ferroelectric orthorhombic hafnium oxide by DFT-PBEsol → formation energy -3.65 eV per atom [observed: HfO2 (phase not stated): formation enthalpy = -1113 kJ/mol (298 K)]
TiGeO₄ in Cmmm, #65 by DFT-PBEsol → formation energy -2.46 eV per atom
BiNbTe₂ in P3̄m1, #164 by DFT-PBE → formation energy -0.14 eV per atom
AlN in P63/mmc, started as NiAs type by RPBE → formation energy -1.08 eV per atom [observed: AlN (P63mc): formation enthalpy = -318 kJ/mol, or -1.65 eV/atom (298 K, Kubaschewski thermochemical tables)]